DFT results

compound & symmetry & case & measured & method & result \\
\hline
Ba3PbV2O8 & Amm2 & - & - & PBEsol+DMFT & largest lasting moment of a d shell in the paramagnet 0.985 μB; largest instantaneous moment of a d shell 1.596 μB \\
La2Cu2Ga & Immm & - & - & PBEsol & formation energy -0.32 eV/atom \\
GeSe & R-3m & - & GeSe (Pnma): volume 22.57 Å³/atom (diffraction) & rVV10 & volume 25.3 Å³/atom \\
Ga2Al3AsSb4 & Cm & (010) face, t_film = 6.4 Å & - & HSE06 & theoretical band gap 0.64 eV \\
PdCu2Si & Fmmm & - & - & r²SCAN & lattice constant a 5.056 Å; lattice constant b 5.060 Å; lattice constant c 7.842 Å; density 8.661 g/cm³; mean distance to the nearest neighbour 2.528 Å; mean distance from Pd to its 12 nearest neighbours 2.612 Å \\
Ba2La2CoTe2O12 & R-3 & neutral missing O atom (VO) (next to 1 Co and 1 Te), 38-site supercell & - & r²SCAN & largest shift of a host atom 0.864 Å \\
In3Al2N4As & Cm & - & - & r2SCAN+SOC & density of states within about 0.4 eV of the Fermi level 0.059 states/eV per atom \\
W6PCl17 & Imm2 & neutral F interstitial, 24-atom cell & - & rVV10 & net spin moment of the cell 1 μB \\